rSCAN gives Fe at the Co position (Fe_Co) in trigonal Co2NiSi6 (P-3m1) (25% Fe-doped) a D(E) averaged from about 0.4 eV below to about 0.4 eV above E_F of 0.310 states/eV per atom.
AM05 predicts that a neutral Zr antisite on the Hf site (Zr_Hf) in trigonal HfZr2N3 (P-3m1) (24 atoms per supercell) has a D(E) averaged from about 0.4 eV below to about 0.4 eV above E_F of 0.296 states/eV per atom.
PBE predicts that trigonal Ti2VFe3 (P-3m1) (remark: doubtful) has a D(E) averaged from about 0.4 eV below to about 0.4 eV above E_F of 0.771 states/eV per atom and a spin polarization near E_F of 32.02 %.
PBEsol predicts that ThCu2Si2 (I4/mmm) has a D(E) averaged from about 0.4 eV below to about 0.4 eV above E_F of 0.309 states/eV per atom.
rSCAN predicts that cubic CoNi3Si8 (Pm-3m) has a D(E) averaged from about 0.4 eV below to about 0.4 eV above E_F of 0.160 states/eV per atom.
PBE predicts that a neutral Si monovacancy (V_Si) (next to 3 C) in rhombohedral CSi3 (R3m) (28 atoms per supercell) has a D(E) averaged from about 0.4 eV below to about 0.4 eV above E_F of 0.170 states/eV per atom.
LDA gives a neutral Si monovacancy (V_Si) (site 2 of 2) in trigonal SnSi2Ge3 (P3m1) (24 atoms per supercell) a D(E) averaged from about 0.4 eV below to about 0.4 eV above E_F of 0.213 states/eV per atom.
r2SCAN predicts that Zn at the Pd position (Zn_Pd) (site 1 of 3) in monoclinic PdPtGe (Pm) (11.1% Zn-doped) has a D(E) averaged from about 0.4 eV below to about 0.4 eV above E_F of 0.187 states/eV per atom.
LAK predicts that BaIn4Si3 (P4/mmm) has a D(E) averaged from about 0.4 eV below to about 0.4 eV above E_F of 0.424 states/eV per atom.
r2SCAN predicts that monoclinic MoTe2 (P2_1/m) has a D(E) averaged from about 0.4 eV below to about 0.4 eV above E_F of 0.324 states/eV per atom.
LDA gives Ta at the Zr position (Ta_Zr) in tetragonal ZrNbO4 (P-4m2) (on 1 of 4 sublattice sites) a D(E) averaged from about 0.4 eV below to about 0.4 eV above E_F of 0.641 states/eV per atom.
PBE+D3 predicts that Sb at the Si position (Sb_Si) in 3R-CaSi2 (biaxial ε_∥ = -1.2% on (0001), 12.5% Sb) has a D(E) averaged from about 0.4 eV below to about 0.4 eV above E_F of 0.323 states/eV per atom.
PBE gives FeI2 (P-3m1) a D(E) averaged from about 0.4 eV below to about 0.4 eV above E_F of 0.932 states/eV per atom, a spin polarization near E_F of -88.81 % and a largest single-site spin moment (m_max) of 3.295 μB. In the lab, it shows an ordered moment of 3.7 μB (for Fe).
PBEsol predicts that orthorhombic TaFeP (Pnma) has a D(E) averaged from about 0.4 eV below to about 0.4 eV above E_F of 0.436 states/eV per atom.
PBE gives Bi at the Pt position (Bi_Pt) in trigonal SnPtSe4 (P-3m1) (on 1 of 4 sublattice sites) a D(E) averaged from about 0.4 eV below to about 0.4 eV above E_F of 0.300 states/eV per atom.
PBEsol gives Zn at the Al position (Zn_Al) (10-fold site) in α-La3Al11 (4.55% Zn-doped) a D(E) averaged from about 0.4 eV below to about 0.4 eV above E_F of 0.334 states/eV per atom.
PBE predicts that trigonal Cu5ZnS4Te2 (P3m1) has a D(E) averaged from about 0.4 eV below to about 0.4 eV above E_F of 0.426 states/eV per atom.
LDA gives Cu at the Mn position (Cu_Mn) in tetragonal MnFeNi2 (I-4m2) (20% Cu-doped) (remark: doubtful: the cell may not be fully relaxed) a D(E) averaged from about 0.4 eV below to about 0.4 eV above E_F of 1.587 states/eV per atom, a spin polarization near E_F of 5.41 %, a M_tot per cell of 5.069 μB and a largest single-site spin moment (m_max) of 1.476 μB.
r2SCAN+D3(BJ) gives trigonal TiMoS3Se (P3m1) (remark: doubtful) a D(E) averaged from about 0.4 eV below to about 0.4 eV above E_F of 0.162 states/eV per atom.
LDA predicts that rocksalt TiC (Fm-3m) has a D(E) averaged from about 0.4 eV below to about 0.4 eV above E_F of 0.159 states/eV per atom.
revTPSS predicts that W at the Ta position (W_Ta) in orthorhombic TaTi3Si4 (Pmmm) (on 1 of 4 sublattice sites) has a D(E) averaged from about 0.4 eV below to about 0.4 eV above E_F of 0.579 states/eV per atom.
PBE+D4 gives a neutral In monovacancy (V_In) in tetragonal RbAu4In2 (I4/mcm) (28 atoms per supercell) a D(E) averaged from about 0.4 eV below to about 0.4 eV above E_F of 0.316 states/eV per atom.
optB88-vdW predicts that Bi at the Sn position (Bi_Sn) in trigonal Hf2SnTe6 (P-3m1) (on 1 of 4 sublattice sites) has a D(E) averaged from about 0.4 eV below to about 0.4 eV above E_F of 0.361 states/eV per atom.
AM05 predicts that neutral interstitial C (C_i) in hexagonal Mo2N (P6_3/mmc) (24 atoms per supercell) has a D(E) averaged from about 0.4 eV below to about 0.4 eV above E_F of 0.525 states/eV per atom.
PBEsol predicts that Ti substituting for V in VPt3 (Pm-3m) (12.5% Ti) has a D(E) averaged from about 0.4 eV below to about 0.4 eV above E_F of 0.982 states/eV per atom, a spin polarization near E_F of 65.79 %, a M_tot per cell of 9.032 μB and a largest single-site spin moment (m_max) of 1.417 μB.
PBE predicts that Ta substituting for Zr in Hf3ZrN4 (P4/mmm) (1 in 4) has a D(E) averaged from about 0.4 eV below to about 0.4 eV above E_F of 0.329 states/eV per atom.
rev-vdW-DF2 predicts that Ta substituting for Ti (site 3 of 3) in HfTi3Si2Ge2 (Pm) (16.7% Ta) (remark: doubtful: the average over energy may be far from the value at the Fermi level itself, and can even change the other way) has a D(E) averaged from about 0.4 eV below to about 0.4 eV above E_F of 0.483 states/eV per atom.
PBE predicts that a neutral H monovacancy (V_H) (next to 1 Ce, 10 H and 3 Y) in trigonal Y2CeH9 (P-3m1) (36 atoms per supercell) (remark: doubtful) has a D(E) averaged from about 0.4 eV below to about 0.4 eV above E_F of 0.500 states/eV per atom, a spin polarization near E_F of 69.32 % and a M_tot per cell of 3.172 μB.
PBE predicts that a substitutional Hf dopant (Hf_Ti) (14-fold site) in orthorhombic Ti (Cmmm) (doped at 1 in 36, biaxially strained by +3% in the (10-10) plane) has a D(E) averaged from about 0.4 eV below to about 0.4 eV above E_F of 1.210 states/eV per atom.
r2SCAN predicts that Sb at the Ti position (Sb_Ti) in trigonal HfTiSe4 (P-3m1) (on 1 of 4 sublattice sites) has a D(E) averaged from about 0.4 eV below to about 0.4 eV above E_F of 0.173 states/eV per atom.
PBEsol gives P at the Se position (P_Se) in rocksalt YSe (12.5% P-doped) a D(E) averaged from about 0.4 eV below to about 0.4 eV above E_F of 0.413 states/eV per atom.
LDA predicts that monoclinic Pt6GeSi5 (Pm) has a D(E) averaged from about 0.4 eV below to about 0.4 eV above E_F of 0.195 states/eV per atom.